Task: estimate the r²SCAN result for Ge3Te4 (C2/m).
Answer: a-axis length 15.61 angstrom, lattice parameter b 3.997 angstrom, unit cell dimension c 7.105 angstrom, density 6.124 g/cc, mean nearest-neighbor separation 2.855 angstrom and angle β between the conventional lattice vectors a and c 117.0 °

Q: What does r²SCAN give for Ag substituting for Cu (4-fold site) in Ca2MgCu3As4 (C222) (1 in 9)?
A: The a-axis length is 6.005 angstrom, the lattice parameter b is 6.047 angstrom, the unit cell dimension c is 10.42 angstrom, the average bond length at the dopant site (4 nearest neighbors) is 2.737 angstrom and the ΔV/V (per-atom volumes) is 1.351 %.

Task: estimate the r2SCAN+D3(BJ) result for P substituting for Se in TeOSe (P21/m) (1 in 8).
Answer: a-axis length 4.329 angstrom, lattice parameter b 3.705 angstrom, unit cell dimension c 7.748 angstrom, average bond length at the dopant site (2 nearest neighbors) 2.541 angstrom and ΔV/V (per-atom volumes) -0.415 %

Q: What does HSE give for ZrO2 (P42/nmc)?
A: The a-axis length is 3.588 angstrom, the unit cell dimension c is 5.200 angstrom, the density is 6.111 g/cc, the mean nearest-neighbor separation is 2.069 angstrom and the mean separation ⟨d⟩ between zirconium and its 4 closest neighbors is 2.069 angstrom.
Experimentally, it has a = 5.11 Å (tetragonal, face-centred fluorite-type cell) and a density of 6.1 g/cm³ (tetragonal, theoretical density).

Task: estimate the r²SCAN result for Co substituting for Rh in YRuRh2C (Cmmm) (1 in 12).
Answer: a-axis length 5.867 angstrom, lattice parameter b 5.867 angstrom, unit cell dimension c 4.113 angstrom, average bond length at the dopant site (2 nearest neighbors) 1.972 angstrom and ΔV/V (per-atom volumes) -0.592 %

Q: What does r²SCAN give for AlAg2 (C2/m)?
A: The a-axis length is 10.46 angstrom, the lattice parameter b is 2.911 angstrom, the unit cell dimension c is 6.807 angstrom, the density is 8.113 g/cc, the mean nearest-neighbor separation is 2.786 angstrom and the angle β between the conventional lattice vectors a and c is 106.6 °.
Measurements on AlAg2 (Mg type (hP2), P63/mmc) find a density of 8.12 g/cm³.

Task: estimate the r²SCAN result for Ga substituting for Mn (next to 4 Co and 4 Mn) in Mn2CoAl (F-43m) (1 in 16).
Answer: a-axis length 5.906 angstrom, average bond length at the dopant site (8 nearest neighbors) 2.494 angstrom and ΔV/V (per-atom volumes) -0.122 %

Task: estimate the r²SCAN result for Sb incorporated on the Se sublattice in CdMg3Se4 (P-43m) (1 in 16).
Answer: a-axis length 6.028 angstrom, average bond length at the dopant site (4 nearest neighbors) 2.795 angstrom and ΔV/V (per-atom volumes) 1.794 %

Q: What does GGA-PBEsol give for Au incorporated on the Cu sublattice (site 2 of 2) in CuSrBa (P1) (1 in 12)?
A: The a-axis length is 4.350 angstrom, the lattice parameter b is 7.420 angstrom, the unit cell dimension c is 8.045 angstrom, the average bond length at the dopant site (2 nearest neighbors) is 2.602 angstrom and the ΔV/V (per-atom volumes) is 0.461 %.

Task: estimate the rev-vdW-DF2 result for NbS3-I.
Answer: a-axis length 4.972 angstrom, lattice parameter b 6.747 angstrom, unit cell dimension c 9.142 angstrom, density 4.126 g/cc, mean nearest-neighbor separation 2.262 angstrom and mean separation ⟨d⟩ between niobium and its 8 closest neighbors 2.566 angstrom
Measurements on it find a = 4.963, b = 6.73, c = 9.144 Å (single crystal, single-crystal X-ray diffraction, on the paper's own axes) and a density of 4.143 g/cm³ (distorted ZrSe3 type).

Task: estimate the r²SCAN result for Al incorporated on the Ga sublattice (site 3 of 3) in Ga8AgMg2 (Cmmm) (1 in 24).
Answer: a-axis length 5.769 angstrom, lattice parameter b 5.787 angstrom, unit cell dimension c 12.00 angstrom, average bond length at the dopant site (10 nearest neighbors) 2.855 angstrom and ΔV/V (per-atom volumes) -0.232 %

Q: What does r²SCAN give for Zr incorporated on the La sublattice (site 3 of 3) in La5BaSb6 (C2/m) (1 in 15)?
A: The a-axis length is 8.082 angstrom, the lattice parameter b is 14.01 angstrom, the unit cell dimension c is 8.075 angstrom, the average bond length at the dopant site (6 nearest neighbors) is 3.060 angstrom and the ΔV/V (per-atom volumes) is -1.838 %.

Q: What does r²SCAN give for SnPdRh2 (I4/mmm)?
A: The a-axis length is 4.110 angstrom and the unit cell dimension c is 7.326 angstrom.

Task: estimate the HSE result for Al4InP2As3 (Cm).
Answer: a-axis length 13.29 angstrom, lattice parameter b 4.019 angstrom, unit cell dimension c 9.826 angstrom, density 3.696 g/cc, mean nearest-neighbor separation 2.413 angstrom and angle β between the conventional lattice vectors a and c 119.3 °

Task: estimate the r²SCAN result for Ca incorporated on the Ba sublattice in RuBa2LiO6 (Fm-3m) (1 in 8).
Answer: a-axis length 8.011 angstrom, average bond length at the dopant site (12 nearest neighbors) 2.772 angstrom and ΔV/V (per-atom volumes) -1.860 %

Task: estimate the r²SCAN result for W incorporated on the Mo sublattice (14-fold site) in RhMo3Nb4 (Pmmm) (1 in 12).
Answer: a-axis length 3.220 angstrom, lattice parameter b 4.549 angstrom, unit cell dimension c 9.014 angstrom, average bond length at the dopant site (14 nearest neighbors) 2.964 angstrom and ΔV/V (per-atom volumes) 0.075 %

Q: What does r²SCAN give for Ta substituting for Nb in Nb3Sb (Pm-3n) (1 in 24)?
A: The a-axis length is 5.278 angstrom, the average bond length at the dopant site (14 nearest neighbors) is 3.065 angstrom and the ΔV/V (per-atom volumes) is -0.007 %.

Task: estimate the r²SCAN result for Mg substituting for Pd in B2 PdCu (Pm-3m) (12.5% Mg).
Answer: a-axis length 2.987 angstrom, average bond length at the dopant site (8 nearest neighbors) 2.615 angstrom and ΔV/V (per-atom volumes) 0.671 %

Task: estimate the r²SCAN result for Hf incorporated on the Zr sublattice (8-fold site) in Ir3Zr5 (P6_3/mcm) (1 in 20).
Answer: a-axis length 8.031 angstrom, unit cell dimension c 5.526 angstrom, average bond length at the dopant site (8 nearest neighbors) 2.797 angstrom and ΔV/V (per-atom volumes) -0.056 %

Task: estimate the r²SCAN result for Al substituting for Ge in CuTiGe (I4/mmm) (1 in 18).
Answer: a-axis length 3.637 angstrom, unit cell dimension c 13.14 angstrom, average bond length at the dopant site (9 nearest neighbors) 2.584 angstrom and ΔV/V (per-atom volumes) 0.186 %

Task: estimate the r²SCAN result for Te incorporated on the Zr sublattice (8-fold site) in Zr3GeO8 (I-42m) (1 in 6).
Answer: a-axis length 5.041 angstrom, unit cell dimension c 10.65 angstrom, average bond length at the dopant site (8 nearest neighbors) 2.298 angstrom and ΔV/V (per-atom volumes) 2.360 %

Task: estimate the r²SCAN result for Se substituting for S (site 5 of 5) in Cd4Zn4S5Te3 (P3m1) (1 in 15).
Answer: a-axis length 4.176 angstrom, unit cell dimension c 27.45 angstrom, average bond length at the dopant site (4 nearest neighbors) 2.597 angstrom and ΔV/V (per-atom volumes) 0.521 %

Task: estimate the r²SCAN result for Cd incorporated on the Al sublattice in Al2GaC (P6_3/mmc) (1 in 36).
Answer: a-axis length 3.065 angstrom, unit cell dimension c 13.29 angstrom, average bond length at the dopant site (3 nearest neighbors) 2.441 angstrom and ΔV/V (per-atom volumes) 1.250 %

Task: estimate the GGA-PBEsol result for V3Mn2Co (P4/mmm).
Answer: a-axis length 2.847 angstrom, unit cell dimension c 8.497 angstrom, density 7.752 g/cc, mean nearest-neighbor separation 2.449 angstrom and minimum nearest-neighbour distance 2.437 angstrom

Task: estimate the r2SCAN+D3(BJ) result for Hf substituting for Mo in 2H-MoS2 (P63/mmc) (25% Hf).
Answer: a-axis length 3.257 angstrom, unit cell dimension c 12.31 angstrom, average bond length at the dopant site (6 nearest neighbors) 2.485 angstrom and ΔV/V (per-atom volumes) 5.357 %

Q: What does r²SCAN give for B20 NiSi (P213)?
A: The a-axis length is 4.465 angstrom, the density is 6.475 g/cc, the mean nearest-neighbor separation is 2.333 angstrom and the mean separation ⟨d⟩ between silicon and its 7 closest neighbors is 2.392 angstrom.
In experiments on NiSi (B31 (MnP type), Pnma), the density is 5.86 g/cm³.

Q: What does r²SCAN give for Zr4Hf2CN5 (Pmmm)?
A: The a-axis length is 3.241 angstrom, the lattice parameter b is 4.581 angstrom and the unit cell dimension c is 9.758 angstrom.

Task: estimate the r²SCAN result for chalcopyrite ZnGeAs2.
Answer: a-axis length 5.672 angstrom and unit cell dimension c 11.20 angstrom
As measured, ZnGeAs2 (I-42d) has a = 5.67, c = 11.14 Å (chalcopyrite).

Q: What does r²SCAN give for Ag substituting for Ni in SrNi2Zn3 (P6/mmm) (1 in 12)?
A: The a-axis length is 5.439 angstrom, the unit cell dimension c is 3.900 angstrom, the average bond length at the dopant site (6 nearest neighbors) is 2.614 angstrom and the ΔV/V (per-atom volumes) is 1.741 %.

Q: What does r2SCAN+rVV10 give for As substituting for Bi (site 2 of 4) in GeBi4S7 (Cm) (1 in 12)?
A: The a-axis length is 13.06 angstrom, the lattice parameter b is 3.955 angstrom, the unit cell dimension c is 11.84 angstrom, the average bond length at the dopant site (6 nearest neighbors) is 2.744 angstrom and the ΔV/V (per-atom volumes) is -0.495 %.

Q: What does r²SCAN give for Mg2Zn3SSe4 (R3m)?
A: The a-axis length is 4.035 angstrom, the unit cell dimension c is 49.81 angstrom, the density is 4.203 g/cc, the mean nearest-neighbor separation is 2.447 angstrom and the minimum nearest-neighbour distance is 2.333 angstrom.

Task: estimate the r²SCAN result for Zr substituting for Ti (15-fold site) in Ti3PtO (I4/mcm) (16.7% Zr).
Answer: a-axis length 5.837 angstrom, average bond length at the dopant site (2 nearest neighbors) 2.201 angstrom and ΔV/V (per-atom volumes) 4.346 %